Computed values

1. InAl2As3 (P-4m2, no. 115): r²SCANh magnetic moment per atom 0.00 μB/atom
2. K2(NO3)(N3) (Pmc21, no. 26): DD-RSH-CAM theoretical energy band gap 5.93 eV
3. α-PbO2-type MgH2: hybrid DFT (HSE06) theoretical minimum vertical gap between the valence and conduction bands 4.85 eV, D_calc 1.47 g/cc, energy relative to the most stable decomposition products -219 meV per atom [expt.: MgH2 (P42/mnm): density 1.45 g/cm³]
4. calcite-type AlBO3, temperature: 300: DFT (r2SCAN) κL,c(300 K) from DFT (r2SCAN) + phonon BTE 42.51 W/m·K
5. Cs4CdBi2 (R-3m): DFT (r2SCAN) formation enthalpy -0.53 eV per atom
6. Hg2SnP2Se (I-4m2, no. 119), temperature: 300: Boltzmann equation in PET-MAD, on a structure that the potential relaxed and DFT didn't isotropic average of the lattice thermal conductivity κl at 300 K from MLP-based BTE calculations 2.30 W/m·K, lattice thermal conductivity (LTC) along the highest-LTC direction, MLFF-based BTE, 300 K 2.79 W/m·K, min. principal κL (300 K, BTE, MLIP) 1.32 W/m·K, κL anisotropy (max/min) at 300 K from the phonon BTE with an ML potential 2.11, MLIP-BTE average κ_lat at 300 K with no isotope scattering 2.34 W/m·K, MLIP-predicted mean relative line width of the phonon modes at 300 K from the Peierls-Boltzmann equation 2.81 %
7. Nb2SiTe4 (C2/c, no. 15), spin-restricted: r²SCAN+rVV10 compression modulus 40 GPa
8. Ba3Be4Si4B4O21 (Pmn21, no. 31): DFT (r2SCAN) shear modulus 73 GPa, Young's modulus 174 GPa
9. Pb2Hf7O16 (R-3, no. 148): hybrid DFT (HSE06) theoretical energy band gap 4.50 eV
10. WO3 (P212121): DFT (r2SCAN) V/N 13.5 Å^3/atom [expt.: WO3 (P21/c): volume 13.22 Å³/atom (diffraction)]
11. Ag3TaSe4 (P-43m, no. 215): r²SCANh theoretical minimum vertical gap between the valence and conduction bands 2.92 eV, D_calc 5.59 g/cc, energy relative to the most stable decomposition products -48 meV per atom
12. Ba2Ca2Zn3As3F5 (P4/nmm, no. 129): DFT (r2SCAN) theoretical energy band gap 0.96 eV